Simulation summary

Ca2PbZrO6 (space group Fm-3m); DFT-r2SCAN; volume per atom: 14.3 Å³ per atom
Na2Co2O3 (space group P2_1/c); DFT-r2SCAN; largest local magnetic moment (spin contribution): 2.490 μB
NbSnS2Se2 (space group P3m1); r2SCAN+D3(BJ); volume per atom: 22.6 Å³ per atom
PbSi5Ge6 (space group P3m1); DFT-r2SCAN; theoretical density: 4.768 g/cm³; nearest-neighbor distance averaged over all atoms: 2.430 Å; unit-cell parameter a: 3.973 Å; c: 19.96 Å; mean distance d_avg of the 4 nearest atoms from the Pb site: 2.640 Å
RuCu3 (space group P-6m2), on the lattice of NiCu3; DFT-PBEsol; nearest-neighbor distance averaged over all atoms: 2.456 Å; mean distance d_avg of the 12 nearest atoms from the Ru site: 2.528 Å
ordered Cd0.25Zn0.75O (space group R3m), (0001) biaxial strain, ε = -1.5%; MACE-MPA-0+D3(BJ) (machine-learned potential); volume per atom: 12.9 Å³ per atom
cubic BZO, (110) biaxial strain, ε = +0.8%; DFT-PBE (remark: without LO-TO splitting); highest phonon wavenumber at q = 0 (without LO–TO splitting): 473 cm-1; vs measured: unstrained BaZrO3 (cubic perovskite, Pm-3m): highest zone-centre phonon = 516 cm⁻¹ (single crystal, infrared reflectivity with Kramers-Kronig analysis)
NbMo (space group Pm-3m); DFT-PBEsol (remark: without LO-TO splitting); highest phonon wavenumber at q = 0 (without LO–TO splitting): 258 cm-1